PBEsol predicts that TaNbNi2Al4 [Cm] has a density of states N(E) averaged over approximately E_F ± 0.2 eV of 0.750 states/eV per atom, a G_H of 54.18 GPa, a Hill Young's modulus E_H of 145.3 GPa, an isotropic Poisson ratio (VRH) of 0.341, an aggregate compressional wave velocity V_P of 5.588 km/s and a polycrystalline transverse sound velocity of 2.745 km/s. PBEsol gives In2W3O12 [Pbcn] a V/N of 19 Å³ per atom. Measurements on it find a volume of 18.38 Å³/atom (diffraction). r2SCAN gives Au8CuIn2 [Immm] a density of states N(E) averaged over approximately E_F ± 0.4 eV of 0.309 states/eV per atom. PBEsol gives Al_Ga in Au2Ga2Sn [P6_3/mmc] (1 of 12 replaced) a density of states N(E) averaged over approximately E_F ± 0.4 eV of 0.311 states/eV per atom.